Rb₂SI₄ (I4/mmm), constrained to the Rb₂SBr₄ lattice / GGA-PBEsol / harmonic mean of the directional hole effective masses: 0.500 m_e
VNO₂F₆ (C2/m) / r²SCAN+D3(BJ) / theoretical direct band gap: 3.597 eV
Eu2H3Br (P-3m1) / vdW-DF-cx+U+SOC / net magnetic moment μ: 2.32 μB/atom
Hf₂Ir₂Co₂InPb (P4̄m2) / MS0 / reflectance at 589 nm: 47.01 % / n(589 nm): 4.839 / optical constant k at λ = 589 nm: 1.560 / n(193 nm): 1.750 / optical constant k at λ = 193 nm: 2.624
K₂ZrTaO₆ (Fm3̄m) / SevenNet-l3i5 (machine-learned potential) / compression modulus: 158 GPa
Rb2SnH5F (I4mm) / PET-MAD-S 1.6 (machine-learned potential) / compression modulus: 14 GPa
SrFeRhAs2 (F222), F222 order / r²SCAN-L (remark: doubtful: it includes the strain energy of another functional's geometry) / configurational energy (I4̄m2 ordering taken as zero): -28.19 meV per atom
X2-yttrium orthosilicate, +1% (010) biaxial strain / r²SCAN / atomic volume: 13.6 Å^3/atom; vs experimental value: unstrained Y2SiO5 (C2/c): volume 13.83 Å³/atom (diffraction)
Ta5RuGe2 (P-4m2) / GGA-PBEsol / lowest zone-centre optic mode frequency (negative when imaginary): 106.8 cm^-1
Fe₃Ni (R3̄m) / MS0 / near-Fermi-level density of states (DOS, window half-width ≈ 0.2 eV): 0.606 states/eV per atom / Fermi-surface average of vF: 4.593 10⁵ m/s / spin polarization near EF: -48.24 % / maximum local spin moment: 2.668 μB
Li₂GeSe₃ (Cm) / MACE-MPA-0 (machine-learned potential) / lowest zone-centre optic mode frequency (negative when imaginary): 35.32 cm^-1
ordered MgSe₀.₁₂₅Te₀.₈₇₅ (Pmm2), uniaxial strain ∥ [010]: +4.5% / SCAN / electron band mass: 0.22 m_e
Na₃VSSe₃ (R3m) / PET-OMat-S+D3(BJ) (machine-learned potential) (remark: without LO-TO splitting) / highest-frequency Γ mode without LO–TO splitting: 465 cm^-1
H2TeNF5 (P21) / G0W0+BSE / binding energy E_bind of the lowest momentum-direct exciton: 2.705 eV / lowest dipole-allowed exciton energy: 4.561 eV / RI at 589 nm (incl. excitons): 1.477
IrAuF₆ (R3̄) / LC-ωPBE / net magnetic moment μ: 0.25 μB/atom
ordered NaBr₀.₅I₀.₅ (R3̄m) / MS0 / atomic volume: 29.6 Å^3/atom
BeMg3S4 (I-42m) / GGA-PBEsol / enthalpy of formation: -1.30 eV per atom
digallium pentatelluride (Ga₂Te₅) (I4/m), +2.25% shear deformation between [001] and [100] / GGA-PBEsol (remark: doubtful) / electron band mass: 0.15 m_e
In₇Zn₅ (Pmm2) / vdW-DF3-opt1 (remark: doubtful) / near-Fermi-level density of states (DOS, window half-width ≈ 0.4 eV): 0.430 states/eV per atom
Li₂CoInF₇ (Ima2) / PBE+U / enthalpy of formation: -2.80 eV per atom
C₂₈H₃₀O₂S₂ (P1̄), under 1.5 GPa / HSE06+D3(BJ) / theoretical Eg: 1.33 eV
TaGeNi₁₂Ga₂ (I4/mmm) / DFT-LDA / near-Fermi-level density of states (DOS, window half-width ≈ 0.4 eV): 0.793 states/eV per atom
Fe₂Co₂Pt₅Au₃ (Cm) / HISS / theoretical Eg: 0.00 eV
AgInTe2 (I-42d), at 4 GPa / HSE / volume change: -7.869 %